DFT results

Compound  Space group  experiment  Theory  Mean atomic volume [Å³ per atom]
Ti$_{6}$Sn$_{2}$N  P-3m1  -  r2SCAN  16.2
Ta2Co  I4/mcm  volume = 15.49 Å³/atom (diffraction)  r2SCAN  15.3
antifluorite Mg2Ge  Fm-3m  -  r²SCAN0  21.3
SrCrN$_{2}$  P2$_{1}$/c  -  PBE0  14.9
Th2C2Sb  C2/m  -  r2SCAN  22.0
Ti$_{5}$TaC$_{6}$  C2/m  -  r2SCAN  10.3
C$_{2}$ONSF  Pca2$_{1}$  volume = 16.83 Å³/atom (diffraction)  r²SCAN+D4  16.0
Cr$_{23}$C$_{6}$  Fm-3m  volume = 10.41 Å³/atom (diffraction)  r2SCAN  10.6
orthorhombic CaH$_{2}$  -  volume = 12.23 Å³/atom (293 K, diffraction)  r²SCAN+rVV10  11.7
ilmenite KSbO$_{3}$  -  volume = 15.11 Å³/atom (diffraction)  r2SCAN  15.4
calcite-type GaBO$_{3}$  -  volume = 8.53 Å³/atom (100 K, diffraction)  HSE06  8.6
murdochite-type Mg$_{6}$MnO$_{8}$  -  -  r²SCAN+U  9.8
SrAg$_{10}$Al$_{2}$  Immm  -  r2SCAN  18.8
Al2VO5  Cmcm  -  r²SCAN+rVV10  10.0
Pd5Au2Sn  I4/mmm  -  r2SCAN  16.1
Ge$_{3}$As$_{2}$Se$_{6}$  R-3m  -  vdW-DF-cx  22.1
thortveitite-type In$_{2}$Si$_{2}$O$_{7}$  -  volume = 11.89 Å³/atom (300 K, diffraction)  HSE06  12.0
YBi(BO$_{3}$)$_{2}$  R-3  -  r2SCAN  12.4
ordered Hf$_{0.5}$Ti$_{0.5}$Ru  P4/mmm  -  r2SCAN  15.7
Bi2MgSnO6  R3  -  r2SCAN  13.3
InGa$_{2}$AlO$_{6}$  C2/c  -  r2SCAN  11.0
AsTe$_{2}$  P-3m1  -  rev-vdW-DF2  28.8
ordered Sc$_{2}$Te$_{2.5}$Se$_{0.5}$  C2/m  -  r2SCAN  29.1
CsK2PrSb2O6  P-3  -  r²SCAN+rVV10  21.2